crystal & symmetry & functional & modulus of rigidity [GPa] & Young's modulus E [GPa] & experiment \\
\hline
NaLiBiSbSe$_4$ & P2/m & r2SCAN+rVV10 & 26 & 64 & - \\
CsIr$_2$B$_2$ & I4/mmm & r2SCAN+rVV10 & 41 & 104 & - \\
MgMo$_3$ & P4/nmm & DFT (r2SCAN) & 65 & 167 & - \\
SrHfF$_6$ & Fm-3m & DFT (r2SCAN) & 19 & 51 & - \\
K$_3$VSe$_4$ & Pnma & r2SCAN+rVV10 & 9 & 24 & - \\
Cd$_2$Au$_2$O$_7$ & Imma & DFT (r2SCAN) & 74 & 195 & - \\
Cs2SrI4 & Pbam & DFT (r2SCAN) & 5 & 12 & - \\
Nb$_2$CSe$_2$ & R-3m & DFT (r2SCAN) & 38 & 93 & - \\
LiBeAl$_3$Si$_{33}$C$_{36}$ & Cm & DFT (r2SCAN) & 193 & 447 & - \\
Dy2O3 & Pbcn & DFT (r2SCAN) & 73 & 190 & Dy2O3 (Ia-3): shear modulus = 65 GPa (ceramic, 298 K, extrapolated to zero porosity), Young's modulus = 186 GPa (powder, sonic resonance) \\
Ca$_3$TeO$_6$ & P-31c & DFT (r2SCAN) & 48 & 124 & - \\
YHfPd$_6$ & R-3m & DFT (r2SCAN) & 77 & 201 & - \\